At the SCAN+rVV10 level, macedonite (TiPbO3) (biaxially strained by +4.5% in the (110) plane) shows a mean atomic volume of 13.5 Å3/atom. When unstrained TiPbO3 (P4mm) is measured, the volume is 12.68 Å³/atom (298 K, diffraction).
According to PET-OMat-S (machine-learned potential), Y4C2SbP in P-6m2 has a mean atomic volume of 21.0 Å3/atom.
According to HISS, the magnesium zinc lead arsenide MgZnPb2As4 in I-4 has a mean atomic volume of 27.3 Å3/atom.
According to HSE06 hybrid DFT, Mg2IrCu3 in R-3m has a mean atomic volume of 14.8 Å3/atom.
At the r2SCAN meta-GGA level, the sodium magnesium phosphide NaMgP in P4/nmm shows a mean atomic volume of 21.1 Å3/atom.
According to r2SCAN meta-GGA, Co2RhNi3Mg6 in Immm (-2% biaxial strain in the (001) plane) has a mean atomic volume of 13.3 Å3/atom.
According to r2SCAN meta-GGA, SrMg5Sb4 in P-3m1 has a mean atomic volume of 28.3 Å3/atom.
At the HSE06 hybrid DFT level, intermetallic FeIr7 in Fm-3m (external pressure of 20 GPa) (remark: not the ground state) shows a mean atomic volume of 13.3 Å3/atom.
At the DFT (PBEsol) level, SrLa2HfO6 in R3 shows a mean atomic volume of 15.6 Å3/atom.
According to DFT (PBEsol), intermetallic Ag5Al in P4/mmm has a mean atomic volume of 16.4 Å3/atom.
According to r2SCAN+D3(BJ), CuC4N3 in Ima2 (remark: doubtful: it relaxed to a cell whose proportions differ from the given one's by over 8%) has a mean atomic volume of 13.6 Å3/atom.
At the HSE12s level, the manganese lead silicide Mn10PbSi in C2/m (remark: doubtful: it relaxed to a cell whose proportions differ from the given one's by over 8%) shows a mean atomic volume of 19.1 Å3/atom.